Simulation summary

Q: What does LDA give for GaPTe2Se2 [P1, triclinic] (remark: doubtful: it relaxed to a cell whose proportions differ from the given one's by over 8%)?
A: The mean atomic volume is 27.1 A^3/atom.

Q: What does PET-OMat-S (machine-learned potential) give for Rb2MoWBr12 [R-3m]?
A: The mean atomic volume is 36.3 A^3/atom.

Q: What does HSE06 give for ordered Ba0.25Sr0.75Po [Pm-3m, cubic]?
A: The mean atomic volume is 41.6 A^3/atom.

Q: What does PBEsol give for CoPt3 [I4/mmm]?
A: The mean atomic volume is 14.1 A^3/atom.
Measurements on CoPt3 (Pm-3m) find a volume of 14.06 Å³/atom (diffraction).

Task: estimate the PBEsol result for CoAgAl2 [Fm-3m, cubic].
Answer: mean atomic volume 13.5 A^3/atom

Q: What does r²SCAN+D3(BJ) give for Mg4GaPb [P4/mmm, tetragonal]?
A: The mean atomic volume is 23.9 A^3/atom.

Q: What does MS1 give for Pd2PtAl [P4/mmm, tetragonal]?
A: The mean atomic volume is 14.3 A^3/atom.

Task: estimate the MACE-MPA-0 (machine-learned potential) result for HfS2 [Fd-3m, cubic].
Answer: mean atomic volume 23.3 A^3/atom

Task: estimate the HISS result for Ti5W [Cmmm, orthorhombic].
Answer: mean atomic volume 16.9 A^3/atom

Task: estimate the LDA result for Ag2HgSnS3Te [Cm, monoclinic].
Answer: mean atomic volume 25.1 A^3/atom

Q: What does PBEsol give for ZrCoZn [P-62m, hexagonal]?
A: The mean atomic volume is 14.9 A^3/atom.

Task: estimate the PBEsol result for Co2NiAl4 [R3m, rhombohedral].
Answer: mean atomic volume 12.6 A^3/atom

Task: estimate the r²SCAN+D3(BJ) result for YBr3 [R-3, rhombohedral].
Answer: mean atomic volume 34.7 A^3/atom

Q: What does PBEsol give for zinc-blende AlAs?
A: The mean atomic volume is 22.9 A^3/atom.
Experimentally, AlAs (F-43m) has a volume of 22.67 Å³/atom (diffraction).

Q: What does SevenNet-0 (machine-learned potential) give for Sr2InAuN2 [P4mm, tetragonal]?
A: The mean atomic volume is 19.9 A^3/atom.

Q: What does PET-OMat-S (machine-learned potential) give for FeIr4Rh3 [C2/m, monoclinic]?
A: The mean atomic volume is 14.1 A^3/atom.

Q: What does r2SCAN give for La5YC3Se3 [Cm]?
A: The mean atomic volume is 24.1 A^3/atom.

Task: estimate the PET-OMat-S (machine-learned potential) result for InGaPSb [P3m1].
Answer: mean atomic volume 28.4 A^3/atom

Q: What does r²SCAN+D3(BJ) give for ordered ScTe0.75S2.25 [Cm, monoclinic]?
A: The mean atomic volume is 20.3 A^3/atom.

Q: What does rigid-ion Morse (force field) give for zircon (ZrSiO4)?
A: The mean atomic volume is 10.9 A^3/atom.
Measurements on it find a volume of 10.95 Å³/atom (diffraction).

Q: What does rVV10 give for Nb6CuPb [Pm-3, cubic]?
A: The mean atomic volume is 18.5 A^3/atom.

Task: estimate the PBEsol result for LiAlCu6 [P4/mmm, tetragonal].
Answer: mean atomic volume 11.8 A^3/atom

Q: What does PBEsol give for SrPtAs [I4_1md, tetragonal]?
A: The mean atomic volume is 22.7 A^3/atom.

Q: What does r2SCAN give for Ba2Ag6As5 [I4/mmm, tetragonal]?
A: The mean atomic volume is 22.8 A^3/atom.

Task: estimate the MACE-MPA-0 (machine-learned potential) result for CrMoFe [Cmmm, orthorhombic].
Answer: mean atomic volume 13.1 A^3/atom

Task: estimate the HSE06+D3 result for Al2B4N5P [R3, rhombohedral].
Answer: mean atomic volume 11.2 A^3/atom

Q: What does PBEsol give for BeCdHg2Te4 [I-4, tetragonal]?
A: The mean atomic volume is 30.8 A^3/atom.

Q: What does r2SCAN give for half-Heusler ErPdBi?
A: The mean atomic volume is 24.8 A^3/atom.

Task: estimate the HSE06 result for WAlO4 [C2/m, monoclinic].
Answer: mean atomic volume 9.9 A^3/atom
When WAlO4 (C2/m) is measured, the volume is 9.78 Å³/atom (diffraction).

Q: What does PBEsol give for Y5AgSe2S2 [C2/m, monoclinic]?
A: The mean atomic volume is 22.2 A^3/atom.

Task: estimate the EAM (force field) result for ordered Mo0.5W0.5Pd2 [Pmmn, orthorhombic].
Answer: mean atomic volume 16.0 A^3/atom

Task: estimate the HSE06 result for ordered GdPd2Si0.5Ge1.5 [Amm2, orthorhombic].
Answer: mean atomic volume 18.1 A^3/atom